First-principles data

## Au3In3N2Bi2 in P4mm
DFT (PBE) results
volume per atom: 22 Å3/atom

## WSSe in R3m
PBE+D3(BJ) results
volume per atom: 19 Å3/atom

## hafnium titanate in P-3m1
DFT (PBE) results
volume per atom: 27 Å3/atom

## CoCuInPd in F-43m
PET-OMat-S (machine-learned potential) results
volume per atom: 15 Å3/atom

## LiScVO4 in Imma
PBE+U results
volume per atom: 11 Å3/atom

## LiZnN in F-43m
PET-OMat-S (machine-learned potential) results
volume per atom: 10 Å3/atom
lab value: volume 9.67 Å³/atom (diffraction)

## CdFe2O6Sr3 in C2/m, (100) biaxial strain, ε = -1.6%
PET-OMat-S (machine-learned potential) results
volume per atom: 15 Å3/atom

## Fe2O6SnSr in P4/mmm, 8 GPa
DFT (PBEsol) results
remark: doubtful
volume per atom: 10 Å3/atom

## C3Ge2Si5 in Cm, ε_[001] = +3.6%, uniaxial
PET-OMat-S (machine-learned potential) results
volume per atom: 14 Å3/atom

## BaHfO6SrTi in F-43m, (110) biaxial strain, ε = +1.2%
DFT (PBE) results
volume per atom: 14 Å3/atom

## Br6CdCs2Pb in P4/mmm, (100) biaxial strain, ε = -1.5%
DFT (PBEsol) results
volume per atom: 36 Å3/atom

## niobium monophosphide in Fm-3m
DFT (PBEsol) results
volume per atom: 16 Å3/atom

## Ge7Sn in Cm, (001) biaxial strain, ε = -2%
DFT (PBEsol) results
volume per atom: 24 Å3/atom

## Cu2In3 in C2/m
DFT (PBEsol) results
volume per atom: 19 Å3/atom

## Br4Cs6O in R-3c, (0001) biaxial strain, ε = -0.8%
DFT (PBE) results
volume per atom: 45 Å3/atom

## zirconium(IV) telluride in P63/mmc
DFT (LDA) results
volume per atom: 28 Å3/atom

## O8SiSn3 in Immm, (001) biaxial strain, ε = +0.75%
MACE-MPA-0 (machine-learned potential) results
volume per atom: 12 Å3/atom

## In4Ni3Pt in R3
MACE-MPA-0 (machine-learned potential) results
volume per atom: 17 Å3/atom

## Al2BN4Sc in Cm, 6 GPa
DFT (PBEsol) results
volume per atom: 9 Å3/atom

## Al2Ga2InSb5 in Cm, (010) biaxial strain, ε = +0.8%
DFT (PBE) results
volume per atom: 32 Å3/atom

## Ir2O8RuTa in Cmm2
PET-OMat-S (machine-learned potential) results
volume per atom: 11 Å3/atom

## CGeSi2 in Cm, (010) biaxial strain, ε = -3.6%
PET-OMat-S (machine-learned potential) results
volume per atom: 14 Å3/atom

## HfN3NbZr in Imm2, ε_[100] = +1%, uniaxial
PET-MAD-S 1.6 (machine-learned potential) results
volume per atom: 12 Å3/atom

## AgIn5Te8 in C2
PET-OMat-S+D3(BJ) (machine-learned potential) results
volume per atom: 34 Å3/atom